First-principles data

| Crystal | Space group | Theory | Remark | Result | experimental value |
|---|---|---|---|---|---|
| Li$_{6}$S$_{11}$Zr$_{4}$ | C2/m | HSE | - | theoretical E$_{g}$ (direct) 2.16 eV | - |
| NaO$_{8}$Re$_{2}$Tl | R-3 | r²SCAN+rVV10 | - | net spin moment 0.00 Bohr magnetons per atom | - |
| Ac$_{2}$CaTe$_{3}$ | Immm | r²SCAN+rVV10, from the optical spectrum | - | free-carrier plasma energy 3.93 eV | - |
| B$_{4}$LuTh | P6/mmm | GGA-PBEsol | - | net spin moment 0.00 Bohr magnetons per atom | - |
| GaMg$_{2}$O$_{6}$Ta | R3 | r²SCAN | - | volume per atom 10.5 A^3/atom | - |
| Cs$_{2}$GaNaSb$_{2}$ | Ibam | r²SCAN+rVV10 | - | ΔH$_{f}$ -0.61 eV per atom | - |
| NiAs-type STi | - | linear response in PBEsol | - | EPC constant λ 0.43 | - |
| Sb4Te3 | R3m | rev-vdW-DF2 | - | ΔH$_{f}$ -0.06 eV per atom | - |
| Na2SrSbH | P4/mbm | r²SCAN+rVV10 | - | density 3.56 g/cm³; energy relative to competing phases 19 meV atom⁻¹; E$_{coh}$ 2.59 eV per atom | - |
| LaAl3P4 | Ama2 | r²SCAN | - | ΔH$_{f}$ -0.72 eV per atom | - |
| H$_{4}$PtRb$_{2}$ | I4/mmm | r²SCAN | - | theoretical VBM–CBM gap 2.90 eV | - |
| HgMoO4 | C2/c | r²SCAN | - | density 7.24 g/cm³; energy relative to competing phases -63 meV atom⁻¹; E$_{coh}$ 4.49 eV per atom | - |
| NbO$_{7}$Sm$_{3}$ | Ama2 | r²SCAN | 4f moments left out | net spin moment 0.00 Bohr magnetons per atom | - |
| Br$_{7}$Rh$_{3}$S | P3m1 | r²SCAN+rVV10 | - | density 5.64 g/cm³; energy relative to competing phases 25 meV atom⁻¹; E$_{coh}$ 3.36 eV per atom | - |
| C$_{2}$KLuO$_{6}$ | R-3m | r²SCAN | - | theoretical VBM–CBM gap 4.57 eV | - |
| La$_{3}$Th | Pm-3m | PBEsol, at 300 K with vibrations | - | PBEsol volume at room temperature including vibrational effects 32.49 A^3/atom | - |
| H$_{2}$ILiS | Pmma | the Bethe-Salpeter equation (on r²SCAN's bands) | - | first bright exciton's total oscillator strength 7.19 per nm³; exciton singlet–triplet splitting 526.4 meV; f$_{osc}$ (first bright exciton, optimal polarization) 21.6 per nm³; BSE-calculated electron–hole binding energy of the lowest-lying spin-singlet exciton 0.961 eV; first bright exciton energy above S$_{1}$ 304 meV | - |
| antifluorite GeMg$_{2}$ | - | HSE | - | static relative permittivity 20.8 | static permittivity = 21.7 |
| CrHgO$_{4}$Rb | C2/m | the Bethe-Salpeter equation (on r²SCAN's bands) | - | BSE-calculated electron–hole binding energy of the lowest-lying spin-singlet exciton 1.576 eV; first bright exciton energy above S$_{1}$ 564 meV; energy difference ΔE between the first non-dark singlet state and the lowest singlet state 91 meV; first bright exciton's total oscillator strength 0.16 per nm³; f$_{osc}$ (first bright exciton, optimal polarization) 0.5 per nm³; exciton singlet–triplet splitting 374.5 meV | - |
| TiTc | Pm-3m | r²SCAN | - | logarithmic average phonon frequency ω$_{log}$ in r2SCAN 21.7 meV; London magnetic penetration depth of the defect-free crystal from r2SCAN 31 nm; intrinsic coherence length ξ$_{0}$ from r²SCAN 707 nm; superconducting gap variation over the Fermi surface (r2SCAN) 41 %; electron–phonon coupling constant times mean square phonon energy in r2SCAN 262 meV²; thermodynamic critical field H$_{c}$ at 0 K 12 mT | - |
| CaIn$_{2}$O$_{4}$ | Fd-3m | HSE | - | net spin moment 0.00 Bohr magnetons per atom | - |
| F$_{8}$Hg$_{3}$O$_{2}$Sb$_{2}$ | P-1 | r²SCAN+rVV10 | - | ΔH$_{f}$ -1.91 eV per atom | - |
| BaGaH5 | Pmn21 | r²SCAN, static, by perturbation theory | - | static second-harmonic d coefficient for like polarizations in the most favorable direction 1.64 pm/V; static powder SHG coefficient 0.96 pm/V | - |
| AuNaSe | Pnma | r²SCAN | - | r2SCAN electronic dielectric constant 5.98 | - |
| MoO3·H2O | P21 | r²SCAN+D4 | - | ΔH$_{f}$ -1.65 eV per atom | H2MoO4 (phase not stated): formation enthalpy = -250 kcal/mol, or -1.549 eV/atom (298 K) |
| BeLi$_{6}$O$_{4}$ | Fd-3m | r²SCAN | - | ΔH$_{f}$ -2.15 eV per atom | - |
| As$_{2}$HgK$_{4}$ | R-3m | r²SCAN+rVV10 | without LO-TO splitting | top zone-centre optical mode 232 cm⁻¹ | - |
| O$_{3}$PbTe | P4$_{1}$ | r²SCAN | - | density 7.37 g/cm³; energy relative to competing phases -10 meV atom⁻¹; E$_{coh}$ 3.94 eV per atom | O3PbTe (triclinic, P-1): density = 7.356 g/cm³ (X-ray density) |
| KAg2As | I4/mmm | r²SCAN | - | volume per atom 28.6 A^3/atom | - |
| LaAlO3 | Imma | DD-r²SCANH with spin-orbit coupling | - | theoretical VBM–CBM gap 6.06 eV | LaAlO3 (R-3c): band gap = 5.6 eV (single crystal, optical measurement) |
| MgP | Fm-3m | r²SCAN, from the optical spectrum | - | free-carrier plasma energy 6.18 eV | - |
| Ag$_{3}$BrSe | R3m | r²SCAN+rVV10 | - | ΔH$_{f}$ -0.17 eV per atom | - |